First-principles data

Crystal & Space group & System & Functional & Remark & Result & measured \\
\hline
KFe2S3 & Cmcm & - & r²SCAN & doubtful & volume 20 Å3/atom & volume = 22.51 Å³/atom (diffraction) \\
Al$_2$CTe & - & film with its surfaces parallel to the (11$\bar{2}$0) planes, thickness ≈ 7 Å, indices referred to the ordered cell & HSE06 & - & electron affinity 3.6 eV & - \\
Al$_3$NP$_2$ & No. 156 & V$_\text{Al}^{0}$ center (next to 3 N and 1 P), pure-element reservoirs, 24-atom supercell & PBE+D3 & doubtful: it includes the strain energy of another functional's geometry & defect formation energy 4.6 eV & - \\
MgMnF$_4$ & No. 65 & V$_\text{F}^{0}$ center (next to 1 Mg and 2 Mn), 24 atoms per supercell & HSE06 & doubtful & computed largest spacing between adjacent energy levels near the Fermi level 2.260 eV & - \\
LiAg2Ga & Fm-3m & (110) surface, 4.5 Å film & PBEsol & doubtful: it includes the strain energy of another functional's geometry & E$_{surf}$ 0.9 J/m2 & - \\
Hf$_2$TiN$_3$ & No. 71 & (001) surface, 18.9 Å slab & PBE & - & avg. NN distance r$_{NN}$ 2.182 Å; extent of the slab's atomic coordinates along the surface normal 17.24 Å; closest atom–atom distance 2.049 Å & - \\
BiSbSeTe$_2$ & - & Bi$_\text{Sb}^{0}$ center in a sheet, 20 atoms per supercell & PBE & - & thickness t measured between outermost atomic centres 7.292 Å; average displacement of first-nearest-neighbor atoms away from the defect site 0.048 Å; maximum host-atom displacement Δr$_{max}$ 0.079 Å & - \\
Si$_3$C & No. 156 & O$_\text{C}$ center, 1 out of 9 & LAK & - & density of states within about 0.4 eV of the Fermi energy 0.109 states/eV per atom & - \\
MoPO5 & #85 & neutral phosphorus-site vacancy, supercell of 28 atoms & r²SCAN & - & average displacement of first-nearest-neighbor atoms away from the defect site 0.195 Å; maximum host-atom displacement Δr$_{max}$ 0.197 Å & - \\
GeSiO$_4$ & No. 65 & subjected to -1% equibiaxial strain parallel to (001), a {001} plane of the underlying tetragonal lattice & PBE0@PBE & - & computed largest spacing between adjacent energy levels near the Fermi level 5.967 eV; computed electronic gap between occupied and empty levels 5.967 eV & - \\
CuH$_2$ & No. 136 & (100) surface, 12.5 Å slab & LDA & - & work function φ 5.3 eV & - \\
LiCoAs & No. 129 & (100) surface, 7.5 Å slab & r²SCAN+rVV10 & - & density of states within about 0.2 eV of the Fermi energy 0.565 states/eV per atom & - \\
thortveitite (Sc$_2$Si$_2$O$_7$) & No. 12 & - & PET-OMat-S+D3(BJ) (machine-learned potential) & - & volume 12 Å3/atom & volume = 11.47 Å³/atom (diffraction) \\
ScIn$_2$AlO$_6$ & No. 146 & Al$_\text{Sc}^{0}$ center, 40 atoms per supercell & PW91 & - & computed largest spacing between adjacent energy levels near the Fermi level 2.566 eV; computed electronic gap between occupied and empty levels 2.566 eV & - \\
PtCoO$_2$ & No. 166 & N$_\text{O}$ center, N doping level: 25% & PBEsol & - & unit cell dimension a 2.783 Å; unit-cell parameter c 17.92 Å; mean dopant–neighbour distance over the 4 closest atoms 1.878 Å; relative variation of the volume per atom -0.718 % & - \\
Ge$_5$Si & No. 156 & P$_\text{Si}$ center, 1 out of 4 & r²SCAN & - & computed electronic gap between occupied and empty levels 0.000 eV & - \\
WMoGeSi$_3$ & No. 38 & (010) surface, 9.1 Å slab & PBE+rVV10L & doubtful: it includes the strain energy of another functional's geometry & E$_{surf}$ 2.4 J/m2 & - \\
Sc2InN3 & Immm & (001) surface, 9.6 Å film & PBEsol & - & electron affinity 3.1 eV & - \\
InGaBAlP$_4$ & No. 6 & - & PET-MAD-S 1.6 (machine-learned potential) & - & ΔH$_f$ -0.3 eV/atom & - \\
Fe & Fm-3m & (111) surface, 7.9 Å film & EAM (force field) & - & E$_{surf}$ 2.2 J/m2 & Fe (δ, Im-3m): mean surface energy = 1.91 J/m² (at melting point, in argon, zero creep) \\
PdPb$_2$ & No. 140 & (101) surface, 9.1 Å slab & r²SCAN+SOC & - & work function φ 4.0 eV & - \\
HfTaC2 & P4/mmm & neutral Hf vacancy, 32-atom cell, from the pure elements & LDA & doubtful: it includes the strain energy of another functional's geometry & defect formation energy 7.5 eV & - \\
VWMo$_2$Si$_8$ & No. 119 & Vac$_\text{Si}^{0}$ center (next to 2 Mo, 5 Si, 2 V and 1 W), pure-element reservoirs, 24-atom supercell & PW91 & doubtful: it includes the strain energy of another functional's geometry & defect formation energy 2.7 eV & - \\
cubic Mg$_2$Ge & - & (111) surface, 14.7 Å slab & PBEsol & - & ionization potential 3.3 eV & - \\
Hf$_3$ZrO$_8$ & No. 1 & - & PBEsol & - & ΔH$_f$ -3.5 eV/atom & - \\
BiSb$_3$Se$_3$Te$_3$ & - & 2D sheet & PBEsol+D3(BJ) & doubtful & ionization potential 5.0 eV & - \\
TiPtSi$_2$ & No. 6 & Pt$_\text{Ti}^{0}$ center (site 2 of 4), pure-element reservoirs, 32-atom supercell & PBE & doubtful: it includes the strain energy of another functional's geometry & defect formation energy -0.9 eV & - \\
HfSSe & - & 2D sheet & HSE06 & doubtful & ionization potential 6.2 eV & - \\
ZrNCl & R-3m & - & vdW-DF-cx & - & volume 17 Å3/atom & volume = 17.29 Å³/atom (diffraction) \\
MoNiP & No. 189 & Pt$_\text{Ni}$ center, 1 out of 9 & r²SCAN & - & density of states within about 0.4 eV of the Fermi energy 0.602 states/eV per atom & - \\
GeCu$_2$O$_4$ & No. 121 & (101) surface, 4.1 Å slab & PBE & - & avg. NN distance r$_{NN}$ 1.806 Å; extent of the slab's atomic coordinates along the surface normal 2.833 Å; closest atom–atom distance 1.784 Å & - \\
ScTaB$_2$ & No. 31 & (110) surface, 8.4 Å slab & PBE & - & density of states within about 0.2 eV of the Fermi energy 0.519 states/eV per atom & - \\